Computed values

LiLuMo2O8 (space group P2); r2SCANh; net moment 0.00 μB/atom
Sc3Bi (space group Pm-3m); PBE; volume 24.0 Å³/atom
sodium tetrathiotantalate (space group P-421c); r2SCAN+rVV10; density 3.48 g/cm³; energy above competing phases 19 meV/atom; cohesive energy 4.33 eV/atom
KTlS2 (space group I4/mcm); HSE06; net moment 0.00 μB/atom
Sc7As9 (space group I4/mmm); a learned potential, on a structure that the potential relaxed and DFT didn't; volume by a learned potential, on a structure that it relaxed and DFT didn't 19.76 Å³ per atom; formation energy by a learned potential, on a structure that it relaxed and DFT didn't -1.223 eV per atom; energy above rivals by a learned potential, on a structure that it relaxed and DFT didn't 112 meV per atom
sodium tetrafluoroaluminate (space group P2/c); r²SCAN; volume 11.5 Å³/atom; vs experiment: NaAlF4 (Cmcm): volume 11.84 Å³/atom (diffraction)
La2CdGeO6 (space group R-3); r²SCAN; energy of formation -2.70 eV/atom
bismuth oxyfluoride (space group I4/m); HSE06; computed least direct gap 4.26 eV; density 6.86 g/cm³; energy above competing phases 121 meV/atom; vs experiment: BiOF (P4/nmm): band gap 3.4 eV; BiOF (zavaritskite, P4/nmm): density 9.21 g/cm³ (calculated from X-ray cell)